Simulation summary

B₆O₃N₄ (P-62m) was studied in r2SCAN meta-GGA, where its electronic part of the relative permittivity at the r²SCAN level equals 2.93.
harmunite (calcium ferrite) was studied in r2SCAN+U, where its E_f equals -2.19 eV atom⁻¹. Experiment gives CaFe2O4 (Pnma) a formation enthalpy of -363.37 kcal/mol (298 K).
CaMg₂Te₃ (P6₃/mmc) was studied in r2SCAN+rVV10, where its mean atomic volume equals 28.0 Å³ per atom.
rocksalt ytterbium monoxide was studied in r2SCAN meta-GGA, where its B0 equals 132 GPa. In experiments on it, the bulk modulus is 130 GPa (give or take 10, by x-ray diffraction under pressure).
ZnBeGeSiN₄ (Pmc2₁) was studied in HSE06 hybrid DFT, where its magnetic moment per atom equals 0.00 μB per atom.
magnesium bismuthate (Bi₂MgO₆) (P-31m) was studied in HSE06 hybrid DFT, where its E_f equals -1.03 eV atom⁻¹.
In₇As₅Te₃ (Cc) was studied in r2SCAN+rVV10, where its B0 equals 44 GPa.
Within r2SCAN+rVV10, Cs₄NbAlSb₄ (I222) is found to have an E_f of -0.52 eV atom⁻¹.
A neutral nickel vacancy defect in TaNiPd (P4/nmm) was studied in r2SCAN meta-GGA, where its M_tot(with vacancy) − M_tot(pristine) equals 0.00 μB.
Within r2SCAN+U+rVV10, molybdenum(VI) oxide (MoO₃) (P6₃/m) is found to have a D_calc of 3.99 g/cm^3 and a decomposition energy ΔEd (compound minus competing phases) of 60 meV atom⁻¹. Experimentally, MoO3 (Pnma) has a density of 4.7 g/cm³ (given as relative density).
Within r2SCAN meta-GGA, Zn₂GaPN₄ (P2₁) is found to have a B0 of 194 GPa.
BiInF₆ (R-3) was studied in HSE06+D3, where its calculated smallest direct gap equals 6.16 eV, its calculated band gap including spin-orbit coupling equals 5.27 eV, its D_calc equals 5.43 g/cm^3 and its decomposition energy ΔEd (compound minus competing phases) equals 48 meV atom⁻¹.